With DFT-HSE06, we obtain for CsCuHfSe$_{3}$ (space group Cmcm) a net magnetic moment of 0.0 μB per atom.
With HSE06+D3, we obtain for TlGa$_{2}$(OH)$_{6}$F$_{3}$ (space group P$\bar{3}$c1) a volume of 9 Å³ per atom.
With DFT-HSE06, we obtain for ZnRh$_{4}$O$_{8}$ (space group F$\bar{4}$3m) (spin-unpolarized) a formation energy of -0.9 eV per atom.
Calculations on VS (space group Pmmn) with DFT-r2SCAN yield a volume of 16 Å³ per atom. Experiment gives VS (P63/mmc) a volume of 14.21 Å³/atom (diffraction).